Task: estimate the DFT (PBEsol) result for Ag2ZnSnSTe3 (Cm) (-1% biaxial strain in the (001) plane).
Answer: cell parameter a 8.368 angstrom, cell length b 8.584 angstrom, c-axis length 7.584 angstrom, theoretical density 5.936 g cm⁻³, mean NN distance 2.509 angstrom and smallest first-neighbour distance of zinc 2.346 angstrom

Task: estimate the HSE06 hybrid DFT result for MgSe2 (Pnnm).
Answer: cell parameter a 5.234 angstrom, cell length b 6.464 angstrom, c-axis length 4.089 angstrom, theoretical density 4.375 g cm⁻³ and mean NN distance 2.474 angstrom

Q: What does rev-vdW-DF2 give for RuCu2O5 (I4mm)?
A: The cell parameter a is 5.424 angstrom, the theoretical density is 3.836 g cm⁻³, the mean NN distance is 1.852 angstrom, the smallest first-neighbour distance of copper is 1.937 angstrom and the longest Cu–X distance (X = first-shell neighbor) is 1.937 angstrom.

Q: What does HSE06 hybrid DFT give for Mg2AsN3 (Cmc21)?
A: The cell parameter a is 9.924 angstrom, the cell length b is 5.738 angstrom, the c-axis length is 5.026 angstrom, the theoretical density is 3.841 g cm⁻³, the mean NN distance is 1.872 angstrom and the smallest first-neighbour distance of arsenic is 1.755 angstrom.

Q: What does DFT (PBEsol) give for UAs2 (P4/nmm)?
A: The cell parameter a is 3.909 angstrom, the c-axis length is 7.918 angstrom, the theoretical density is 10.64 g cm⁻³ and the mean NN distance is 2.803 angstrom.
In the lab, UAs2 (P4/nmm) shows a = 3.962, c = 8.134 Å.

Q: What does DFT (PBEsol) give for pilsenite (Bi4Te3) (R-3m)?
A: The cell parameter a is 4.441 angstrom, the c-axis length is 41.46 angstrom, the theoretical density is 8.572 g cm⁻³ and the mean NN distance is 3.094 angstrom.
In experiments on it, a = 4.451, c = 41.888 Å (pilsenite) and the density is 8.45 g/cm³ (pilsenite).

Task: estimate the DFT (PBEsol) result for Bi-IV ((010) plane strained biaxially by -0.75%).
Answer: cell parameter a 11.25 angstrom, cell length b 6.715 angstrom, c-axis length 6.488 angstrom, theoretical density 11.33 g cm⁻³, mean NN distance 3.291 angstrom and smallest first-neighbour distance of bismuth 3.253 angstrom
In experiments on Bi (Cmce), a = 4.53, c = 4.87 Å (film, 1 layer, 295 K, STM, on the paper's own axes). In experiments on unstrained Bi (arsenic structure, R-3m), the density is 9.75 g/cm³.

Task: estimate the r2SCAN meta-GGA result for Ge5Si3C6 (Cm) ((001) plane strained biaxially by +2%).
Answer: cell parameter a 24.21 angstrom, cell length b 3.313 angstrom, c-axis length 4.681 angstrom, theoretical density 4.685 g cm⁻³, mean NN distance 1.849 angstrom and smallest first-neighbour distance of germanium 1.988 angstrom

Task: estimate the r2SCAN+rVV10 result for In2TiSe3 (P21/m).
Answer: cell parameter a 7.752 angstrom, cell length b 3.737 angstrom, c-axis length 10.30 angstrom, theoretical density 5.772 g cm⁻³, mean NN distance 2.692 angstrom and cell angle beta (conventional cell) 97.42 degrees

Task: estimate the r2SCAN meta-GGA result for TiZr2C2 (Immm) ((001) plane strained biaxially by +2%).
Answer: cell parameter a 3.289 angstrom, cell length b 4.802 angstrom, c-axis length 9.437 angstrom, theoretical density 5.667 g cm⁻³, mean NN distance 2.241 angstrom and smallest first-neighbour distance of titanium 2.235 angstrom

Task: estimate the r2SCAN+D3(BJ) result for Ga7AlTe3Se5 (P3m1) ((0001) plane strained biaxially by -0.75%).
Answer: cell parameter a 3.848 angstrom, c-axis length 32.97 angstrom, theoretical density 5.076 g cm⁻³, mean NN distance 2.482 angstrom, smallest first-neighbour distance of tellurium 2.602 angstrom and longest Te–X distance (X = first-shell neighbor) 2.605 angstrom

Q: What does r2SCAN meta-GGA give for Au3Mg (I4/mmm) (ε_[001] = +2%, uniaxial)?
A: The cell parameter a is 4.060 angstrom, the c-axis length is 8.421 angstrom, the theoretical density is 14.72 g cm⁻³, the mean NN distance is 2.871 angstrom, the smallest first-neighbour distance of magnesium is 2.871 angstrom and the longest Mg–X distance (X = first-shell neighbor) is 2.924 angstrom.

Q: What does r2SCAN+D3(BJ) give for WReS2Te2 (Cm)?
A: The cell parameter a is 27.46 angstrom, the cell length b is 3.266 angstrom, the c-axis length is 5.885 angstrom, the theoretical density is 8.846 g cm⁻³, the mean NN distance is 2.493 angstrom and the cell angle beta (conventional cell) is 101.3 degrees.

Q: What does HSE06 hybrid DFT give for CoPSe (P21/c) (at p = 12 GPa)?
A: The cell parameter a is 5.608 angstrom, the cell length b is 5.428 angstrom, the c-axis length is 5.567 angstrom, the theoretical density is 6.849 g cm⁻³, the mean NN distance is 2.204 angstrom and the smallest first-neighbour distance of phosphorus is 2.172 angstrom.
In experiments on CoPSe (pyrite type, high-pressure modification, Pa-3), the density is 6.29 g/cm³ (298 K, X-ray density).

Q: What does r2SCAN+rVV10 give for C5H10N2NiO8 (P-1) (at p = 4 GPa)?
A: The cell parameter a is 5.801 angstrom, the cell length b is 7.088 angstrom, the c-axis length is 10.66 angstrom, the theoretical density is 2.272 g cm⁻³, the mean NN distance is 1.135 angstrom and the smallest first-neighbour distance of nickel is 1.974 angstrom.
In the lab, C5H10N2NiO8 (P-1) shows a = 6.109, b = 7.691, c = 10.741 Å (single crystal, 200 K, single-crystal X-ray diffraction, on the paper's own axes).

Q: What does HSE06 hybrid DFT give for Mg2SnTe4 (I-42m)?
A: The cell parameter a is 6.510 angstrom, the c-axis length is 12.07 angstrom, the theoretical density is 4.399 g cm⁻³ and the mean NN distance is 2.772 angstrom.

Task: estimate the HSE06 hybrid DFT result for Sr2CuN2O8 (C2/m).
Answer: cell parameter a 11.43 angstrom, cell length b 4.805 angstrom, c-axis length 6.300 angstrom, theoretical density 3.897 g cm⁻³, mean NN distance 1.593 angstrom and cell angle beta (conventional cell) 103.4 degrees

Q: What does r2SCAN meta-GGA give for IrRh6In (P4/mmm) (ε_[001] = -1.5%, uniaxial)?
A: The cell parameter a is 3.877 angstrom, the c-axis length is 7.687 angstrom, the theoretical density is 13.29 g cm⁻³, the mean NN distance is 2.684 angstrom, the smallest first-neighbour distance of iridium is 2.665 angstrom and the longest Ir–X distance (X = first-shell neighbor) is 2.741 angstrom.

Q: What does DFT (PBEsol) give for CoPd (Pmma) (+3% biaxial strain in the (001) plane)?
A: The cell parameter a is 4.349 angstrom, the cell length b is 2.716 angstrom, the c-axis length is 4.437 angstrom, the theoretical density is 10.48 g cm⁻³, the mean NN distance is 2.552 angstrom and the smallest first-neighbour distance of cobalt is 2.552 angstrom.

Q: What does r2SCAN meta-GGA give for PbSi5Ge6 (P3m1)?
A: The cell parameter a is 3.976 angstrom, the c-axis length is 19.97 angstrom, the theoretical density is 4.758 g cm⁻³, the mean NN distance is 2.430 angstrom, the smallest first-neighbour distance of germanium is 2.392 angstrom and the longest Ge–X distance (X = first-shell neighbor) is 2.619 angstrom.

Q: What does HSE06+D3 give for AsS (C2/c) (at p = 1.5 GPa)?
A: The cell parameter a is 9.857 angstrom, the cell length b is 8.744 angstrom, the c-axis length is 8.996 angstrom, the theoretical density is 3.769 g cm⁻³, the mean NN distance is 2.221 angstrom and the smallest first-neighbour distance of sulfur is 2.217 angstrom.
In the lab, AsS (α, P21/c) at ambient pressure shows a density of 3.5 g/cm³ (298 K). In the lab, AsS (C2/c) shows a = 9.958, b = 9.311, c = 8.867 Å (single crystal, single-crystal X-ray diffraction, on the paper's own axes).

Task: estimate the r2SCAN meta-GGA result for Hf2CoCu3Al2 (P3m1).
Answer: cell parameter a 4.132 angstrom, c-axis length 7.976 angstrom, theoretical density 9.299 g cm⁻³ and mean NN distance 2.509 angstrom

Q: What does r2SCAN meta-GGA give for Pb7S3Se3Te (R3m) (+1% biaxial strain in the (0001) plane)?
A: The cell parameter a is 4.386 angstrom, the c-axis length is 73.64 angstrom, the theoretical density is 7.760 g cm⁻³, the mean NN distance is 3.059 angstrom, the smallest first-neighbour distance of tellurium is 3.228 angstrom and the longest Te–X distance (X = first-shell neighbor) is 3.228 angstrom.

Q: What does r2SCAN meta-GGA give for Pb2Sn2MgCdSe6 (C2)?
A: The cell parameter a is 7.322 angstrom, the cell length b is 12.64 angstrom, the c-axis length is 7.320 angstrom, the theoretical density is 6.619 g cm⁻³, the mean NN distance is 2.851 angstrom and the cell angle beta (conventional cell) is 110.8 degrees.

Q: What does HSE06 hybrid DFT give for RuIn3 (P42/mnm)?
A: The cell parameter a is 7.006 angstrom, the c-axis length is 7.265 angstrom, the theoretical density is 8.299 g cm⁻³ and the mean NN distance is 2.664 angstrom.
Experimentally, it has a = 7.003, c = 7.247 Å (diffraction).

Q: What does DFT (PBEsol) give for SrCu2O3 (Pmmn) (at 20 GPa)?
A: The cell parameter a is 3.818 angstrom, the cell length b is 11.26 angstrom, the c-axis length is 3.097 angstrom, the theoretical density is 6.554 g cm⁻³, the mean NN distance is 1.950 angstrom and the smallest first-neighbour distance of strontium is 2.456 angstrom.

Task: estimate the DFT (PBEsol) result for Co2Pt (Cmcm).
Answer: cell parameter a 7.854 angstrom, cell length b 4.454 angstrom, c-axis length 4.146 angstrom, theoretical density 14.33 g cm⁻³, mean NN distance 2.518 angstrom and smallest first-neighbour distance of cobalt 2.503 angstrom

Q: What does r2SCAN+rVV10 give for SnNS3 (R-3)?
A: The cell parameter a is 5.657 angstrom, the c-axis length is 21.63 angstrom, the theoretical density is 3.805 g cm⁻³, the mean NN distance is 1.898 angstrom, the smallest first-neighbour distance of nitrogen is 1.694 angstrom and the longest N–X distance (X = first-shell neighbor) is 1.694 angstrom.

Q: What does HSE06 hybrid DFT give for Sr3PbSn2O9 (P-3m1)?
A: The cell parameter a is 5.809 angstrom, the c-axis length is 7.126 angstrom, the theoretical density is 6.789 g cm⁻³, the mean NN distance is 2.208 angstrom, the smallest first-neighbour distance of oxygen is 2.027 angstrom and the longest O–X distance (X = first-shell neighbor) is 2.104 angstrom.

Task: estimate the r2SCAN meta-GGA result for Nb2TaV2Al (C2/m).
Answer: cell parameter a 8.853 angstrom, cell length b 4.945 angstrom, c-axis length 5.392 angstrom, theoretical density 8.483 g cm⁻³, mean NN distance 2.663 angstrom and cell angle beta (conventional cell) 124.7 degrees

Task: estimate the DFT (PBEsol) result for HfMnPd6 (P4/mmm).
Answer: cell parameter a 3.909 angstrom, c-axis length 7.794 angstrom, theoretical density 12.16 g cm⁻³ and mean NN distance 2.747 angstrom

Q: What does r2SCAN meta-GGA give for AgAu5Sn4Sb4 (P-1) (at p = 1 GPa)?
A: The cell parameter a is 6.792 angstrom, the cell length b is 6.802 angstrom, the c-axis length is 8.471 angstrom, the theoretical density is 10.09 g cm⁻³, the mean NN distance is 2.748 angstrom and the smallest first-neighbour distance of antimony is 2.706 angstrom.